Compound, Symmetry, Functional, Remark, Result, experimental value
MnPt₃, P4/mmm, rSCAN, not the ground state, net spin moment 1.1 μB/atom, "MnPt3 (Cu3Au type, Pm-3m): saturation moment per atom 1.01 μB (0 K, ordered state)"
MgNi2, Fd-3m, WC, -, volume per atom 13 Å³ per atom, MgNi2 (P63/mmc): volume 13.29 Å³/atom (diffraction)